* Cd1 Te1, +3% [110]/[001] shear strain: PBEsol wavenumber of the lowest-lying optical phonon at the Brillouin zone centre (negative if imaginary) 141.1 1/cm
* Hf2TiNiSi8 in Pm: PET-OMat-S (machine-learned potential) wavenumber of the lowest-lying optical phonon at the Brillouin zone centre (negative if imaginary) 93.33 1/cm
* NaAuO in Cmme: revPBE formation energy per atom -0.71 eV atom⁻¹
* Al1 O3 Sc1 in R3c, no. 161: PBE orientationally averaged effective hole mass (harmonic average) 1.103 m_0
* Nb1 Re1 S8 W2 in Pmm2, no. 25: PBEsol electron effective mass 0.67 m_0
* beta-HgS in F-43m: BLYP V/N 29.1 Å^3/atom; vs lab value: volume 25.05 Å³/atom (diffraction)
* Ti5Al2C3 MAX phase, ε_[0001] = +0.5%, uniaxial: PBE a-axis lattice constant 3.072 Å, c 48.81 Å, mass density 4.111 g/cm3, average nearest-neighbour interatomic distance 2.264 Å, shortest bond length from C to its first coordination sphere 2.075 Å, longest C bond length in the first coordination shell 2.198 Å; vs lab value: unstrained Ti5Al2C3 (R-3m): a = 3.064, c = 48.23 Å (powder, X-ray diffraction)
* TeMoO6 in Amm2, at 6 GPa: PBE (remark: doubtful) density of states N(E) averaged over approximately E_F ± 0.2 eV 0.053 states/eV per atom
* Hf1 N4 Nb2 Ti1 in P2/m, no. 10, (001) in-plane biaxial strain of -1.5%: PBE V/N 10.6 Å^3/atom
* HfZr in P-3m1, on the lattice of ZrTi: PBEsol density of states N(E) averaged over approximately E_F ± 0.2 eV 0.878 states/eV per atom, avg. Fermi velocity v_F 3.498 10⁵ m/s
* Ca2 O6 Pb1 Ru1 in P4/mmm, no. 123: PBEsol mass density 6.023 g/cm3, average nearest-neighbour interatomic distance 2.131 Å, a-axis lattice constant 4.036 Å, c 8.199 Å, average of the 12 shortest interatomic distances from the Ca site 2.872 Å
* HfSn2S5Se, sheet, -0.75% biaxial strain in its plane: HSE06@PBE theoretical minimum direct band gap 2.092 eV